How well do first-principles methods describe C5H7Cl3O (P21/c)?

Volume: calculated: r2SCAN+rVV10 11.83 Å³/atom | experiment: 13.03 Å³/atom (190 K, diffraction)